Within r2SCAN meta-GGA, ordered Ga₀.₅Al₀.₅N [No. 156] (under biaxial strain of +3% in the (0001) plane, other dimensions fixed) is found to have an average high-frequency dielectric constant of 4.947, a static refractive index n(0) averaged over directions of 2.224 and a linear birefringence (e-ray index minus o-ray index) of 0.007. In experiments on Ga0.5Al0.5N (alloy, P63mc), the electronic permittivity is 4.4 (film, in the basal plane, infrared ellipsometry).
the cesium cadmium lead bromide Cs₂CdPbBr₆ [No. 123] (ε_biax = +1.5% in the (100) plane) was studied in GLLB-SC, where its computed minimum vertical band gap equals 2.907 eV.
B20 CoSi [P213] was studied in DFT (PBEsol), where its a equals 4.399 angstrom, its mass per unit volume equals 6.791 g/cc and its mean NN distance equals 2.305 angstrom. Experiment gives CoSi (P213) a = 4.45 Å (cP8) and a density of 6.5 g/cm³ (B20).
the tantalum titanium carbide Ta₂TiC₃ [No. 164] (in the Ta₂VC₃ lattice) was studied in DFT (PBE), where its mean NN distance equals 2.186 angstrom and its avg. NN distance at the Ti site (6 neighbors) equals 2.172 angstrom.